r2SCANh gives double perovskite Cs2NaFeCl6 (Fm-3m) (remark: in its own antiferromagnetic order) a net magnetic moment μ of 0.00 Bohr magnetons per atom.

DFT (PBEsol) predicts that InSb$_{2}$S$_{4}$Cl (C2/m, No. 12) has an E$_{f}$ of -0.51 eV atom⁻¹.

DFT (r2SCAN) predicts that demicheleite-(Cl) (BiSCl) (Pnma) has a cell volume per atom of 27.0 A^3/atom. Experiment gives BiSCl (Pnma) a volume of 25.79 Å³/atom (diffraction).

hybrid DFT (HSE06) predicts that rutile (titanium dioxide) has a theoretical E$_{g}$^dir of 3.43 eV. Experimentally, TiO2 (P42/mnm) has a smallest direct gap of 3.2 eV (rutile).

BLYP gives Rh$_{2}$TiSn (I4/mmm, No. 139) an E$_{f}$ of -0.60 eV atom⁻¹.

DFT (PBE) predicts that CoGa$_{3}$ (P4$_{2}$/mnm, No. 136) has an a-axis length of 6.266 angstrom and a cell parameter along the c axis of 6.481 angstrom. Experiment gives CoGa3 (P42/mnm) a = 6.23, c = 6.431 Å.

PBE+D3 gives half-Heusler ZrCoSb (F-43m) an a-axis length of 6.030 angstrom. In experiments on it, a = 6.068 Å (MgAgAs type (half-Heusler)).

B3LYP predicts that Rb$_{4}$Ge(P$_{2}$Se$_{6}$)$_{2}$ (Pca2$_{1}$, No. 29) (remark: it relaxed far from the starting structure) has an E$_{f}$ of -0.63 eV atom⁻¹.